DFT-LDA run on B27-TiB finished: unit-cell parameter a = 6.007 angstrom, cell parameter along the b axis = 3.008 angstrom, lattice parameter c = 4.492 angstrom; vs experiment: a = 6.12, b = 3.06, c = 4.56 Å (diffraction, on the paper's own axes)
revPBE+D3 run on orthorhombic CaZrO₃ [#62] finished: V/N = 12.9 Å3/atom; vs experiment: volume 12.87 Å³/atom (diffraction)